hybrid DFT (HSE06) run on rhombohedral ordered Cd0.2Zn0.8Se0.8S0.2 (R3m) finished: V/N = 24 Å^3/atom
DFT (r2SCAN) run on cubic UCo (I2_13), ISPIN = 1 finished: V/N = 15 Å^3/atom [observed: UCo (I213): volume = 16.05 Å³/atom (diffraction)]
rev-vdW-DF2 run on orthorhombic NaBa2O (Cmme) finished: V/N = 43 Å^3/atom
DFT (r2SCAN) run on hexagonal BaPd4Ga6 (P-6m2) finished: V/N = 18 Å^3/atom
r²SCAN+rVV10 run on orthorhombic Cs2Se3 (Cmc2_1) finished: V/N = 37 Å^3/atom [observed: volume = 37.86 Å³/atom (diffraction)]
r²SCAN+U run on monoclinic Sm2NiPtO6 (P2_1/c) finished: V/N = 12 Å^3/atom
r²SCAN+U run on monoclinic Mo4O11 (Pc) finished: V/N = 15 Å^3/atom [observed: Mo4O11 (Pna21): volume = 15.03 Å³/atom (diffraction)]
DFT (r2SCAN) run on tetragonal Cu5Ag2 (I4/mmm) finished: V/N = 13 Å^3/atom
r²SCAN+rVV10 run on tetragonal La4Cu2O (I4/mmm) finished: V/N = 25 Å^3/atom
DFT (r2SCAN) run on orthorhombic CaV3O5 (Cmcm) finished: V/N = 10 Å^3/atom
r²SCAN+rVV10 run on orthorhombic KAuSe (Cmcm) finished: V/N = 29 Å^3/atom [observed: volume = 29.27 Å³/atom (diffraction)]
DFT (r2SCAN) run on tetragonal Zr2GeAs3 (P-4m2) finished: V/N = 19 Å^3/atom
DFT (r2SCAN) run on orthorhombic Co2Si3 (Pcca) finished: V/N = 12 Å^3/atom
r²SCAN+U run on Co2P5O15 (P2/c) finished: V/N = 12 Å^3/atom
DFT (r2SCAN) run on half-Heusler LiAuSb finished: V/N = 22 Å^3/atom
r²SCAN+rVV10 run on monoclinic Y4GaTe3 (P2/c) finished: V/N = 28 Å^3/atom
DFT (r2SCAN) run on tetragonal LiHgPO4 (P-42_1m) finished: V/N = 12 Å^3/atom [observed: volume = 12.14 Å³/atom (293 K, diffraction)]
DFT (r2SCAN) run on trigonal Hf6CN2 (P-31m) finished: V/N = 16 Å^3/atom
DFT (r2SCAN) run on SrSiTeO6 (P312) finished: V/N = 13 Å^3/atom
r²SCAN+rVV10 run on rhombohedral Sc2(CN2)3 (R-3c) finished: V/N = 13 Å^3/atom
vdW-DF-cx run on orthorhombic Ca5Si7 (Cmcm) finished: V/N = 22 Å^3/atom
DFT (r2SCAN) run on tetragonal HfVSi (P4/nmm) finished: V/N = 16 Å^3/atom
hybrid DFT (HSE06) run on CuSiON (Pmc21) finished: V/N = 12 Å^3/atom
DFT (r2SCAN) run on rhombohedral BaTiO3 (R3m) finished: V/N = 13 Å^3/atom [observed: volume = 12.83 Å³/atom (diffraction)]